According to PBEsol, NaScCu2Cl6 in R-3 has a bulk modulus of 25 GPa.
According to SCAN, MnHfO3 in R-3 has a largest on-site spin moment of 4.529 Bohr magnetons.
At the r2SCAN+rVV10 level, HfSnSSe3 in P3m1 (at a pressure of 1.5 GPa) shows an average volume per atom of 24.0 Å³ per atom.
According to MACE-MPA-0 (machine-learned potential), CaZnRuSi2 in I-4m2 has a second-order elastic constant C44 of 67.39 GPa, a Poisson's ratio (Hill) of 0.298, a longitudinal wave velocity of the polycrystalline aggregate of 5.869 km s⁻¹, a S-wave velocity of the polycrystalline material of 3.150 km s⁻¹ and a ΘD (elastic) of 407.5 K.
At the PBEsol level, Ba2SrSc in P4mm shows a ΔHf of 0.22 eV/atom.
At the r2SCAN level, LaCuAs in P-6m2 shows a ΔHf of -1.06 eV/atom.
According to PET-OMat-S (machine-learned potential), Cd4Co in I4/m (under biaxial strain of +2.25% in the (001) plane, other dimensions fixed) has a wavenumber of the lowest-lying optical phonon at the Brillouin zone centre (negative if imaginary) of 17.20 cm⁻¹.
At the r2SCAN level, barium antimonate (BaSb2O6) in P4/mmm (biaxially strained by -2% in the (001) plane) shows an electronic DOS in a window of about ±0.2 eV centered on the Fermi energy of 0.122 states/eV per atom, a strain energy of 12.88 meV per atom and an avg. in-plane stress (+ = tension) of -7.621 GPa.
At the LDA level, Bi3SbS4Br4 in P1 shows an average volume per atom of 26.1 Å³ per atom.
At the SevenNet-0 (machine-learned potential) level, LaNb2Ru3 in P4/mmm (biaxially strained by +1.6% in the (100) plane) shows an average volume per atom of 18.2 Å³ per atom.
According to r2SCAN, CdHgZn2Te4 in Cm has a harmonic mean of the directional hole effective masses of 0.165 m_e, a maximum zone-centre phonon frequency ω_max of the modelled cell of 175.3 cm⁻¹ and an enthalpy of mixing ΔH_mix from the Cm end members HgZnTe2 and CdZnTe2 of 0.639 meV per atom.
According to r2SCAN, CrNb2CN2 in Immm (biaxially strained by +3% in the (010) plane) has a length of lattice vector a of 3.179 Å, a unit cell dimension b of 4.273 Å, a lattice constant c of 9.607 Å, a mass per unit volume of 7.070 g/cm³, an average nearest-neighbor distance of 2.137 Å and a shortest Nb–X distance (X in the first shell) of 2.137 Å.
At the PET-MAD-S 1.6 (machine-learned potential) level, Ta3Nb5Au2 in Amm2 shows an average volume per atom of 17.9 Å³ per atom.
According to BEEF-vdW, Ni3N in P6322 (+1.2% biaxial strain in the (10-10) plane) has an average volume per atom of 10.2 Å³ per atom.
At the MS-B86bl level, chalcopyrite BeSiAs2 shows a calculated Eg^dir of 1.331 eV.
According to PBEsol, CsZnCdBO3Cl2 in R3 has a static dielectric constant ε0 of 5.3.
At the HISS level, Be2HgZnSe4 in Cm (+3.6% shear, axes [100] and [010]) shows a calculated Eg^dir of 2.446 eV.
At the r2SCAN level, hexagonal diamond silicon (+1% uniaxial strain parallel to [0001]) shows a wavenumber of the lowest-lying optical phonon at the Brillouin zone centre (negative if imaginary) of 113.6 cm⁻¹, a direction-averaged lattice contribution to the thermal conductivity at 300 K of 126.0 W m-1 K-1, a κph(300 K) perpendicular to the c axis of 131.0 W m-1 K-1, a lattice contribution to the c-axis thermal conductivity at 300 K of 115.9 W m-1 K-1 and an orientation-averaged phonon thermal conductivity at 300 K for isotopically pure material of 134.3 W m-1 K-1. Experimentally, Si (Fd-3m) has a thermal conductivity of 1.45 W/(cm K), or 145 W/(m K) (n-type). Experimentally, unstrained Si (diamond cubic, Fd-3m) has a thermal conductivity of 150 W/(m K) (300 K).
At the HSE06 level, KMg4SbBi2 in P4/mmm (+1.6% uniaxial strain parallel to [001]) (remark: without LO-TO splitting) shows a highest-frequency Γ mode without LO–TO splitting of 268 cm⁻¹.
According to r2SCAN, L12 CrPt3 has an average volume per atom of 14.8 Å³ per atom. Experiment gives it a volume of 14.52 Å³/atom (diffraction).
At the MS1 level, wurtzite cadmium telluride (biaxially strained by +1.5% in the (11-20) plane) shows an average volume per atom of 35.7 Å³ per atom. As measured, unstrained CdTe (F-43m) has a volume of 34.01 Å³/atom (diffraction).
At the LDA (VWN) level, Pd5Ag in P4/mmm shows an electronic DOS in a window of about ±0.2 eV centered on the Fermi energy of 1.759 states/eV per atom.
At the PBEsol level, Ta4WMoCu2 in Amm2 shows a bulk modulus of 221 GPa.
At the r2SCAN+SOC level, ZrTiGe2 in P2/m shows an electronic DOS in a window of about ±0.2 eV centered on the Fermi energy of 0.379 states/eV per atom and a mean Fermi velocity ⟨vF⟩ of 3.880 10⁵ m/s.
At the LAK level, NaCrTiS4 in Cm (at a pressure of 2.5 GPa) shows a net magnetization of 0.43 μ_B/atom.
At the r2SCAN level, Nb2AlC in R-3m (under biaxial strain of +3% in the (0001) plane, other dimensions fixed) shows a wavenumber of the lowest-lying optical phonon at the Brillouin zone centre (negative if imaginary) of 153.6 cm⁻¹.
At the LDA level, SnHg2ZnTe4 in R3m shows a harmonic mean of the directional hole effective masses of 0.359 m_e.
At the PBEsol level, CaCe2ZrO6 in R-3 shows a mass per unit volume of 5.771 g/cm³, an average nearest-neighbor distance of 2.164 Å, a length of lattice vector a of 5.933 Å, a lattice constant c of 14.37 Å and a mean bond length between the Ce site and its 3 nearest neighbours of 2.292 Å.
At the EAM (force field) level, NiAu3 in P4/mmm (biaxially strained by -4.5% in the (001) plane) shows an average volume per atom of 15.3 Å³ per atom.
According to PBEsol, CaMg2P2 in P-3m1 has a wavenumber of the lowest-lying optical phonon at the Brillouin zone centre (negative if imaginary) of 162.8 cm⁻¹, an average high-frequency dielectric constant of 8.221, a static refractive index n(0) averaged over directions of 2.867 and a birefringence Δn (ne − no) of 0.066.
According to HSE06, M'-YTaO4 in P2/c (+3% shear strain between [010] and [100]) has a wavenumber of the lowest-lying optical phonon at the Brillouin zone centre (negative if imaginary) of 115.0 cm⁻¹.
At the HISS level, RbBrF2 in P6_3/mmc (biaxially strained by +1% in the (0001) plane) (remark: without LO-TO splitting) shows a highest-frequency Γ mode without LO–TO splitting of 520 cm⁻¹.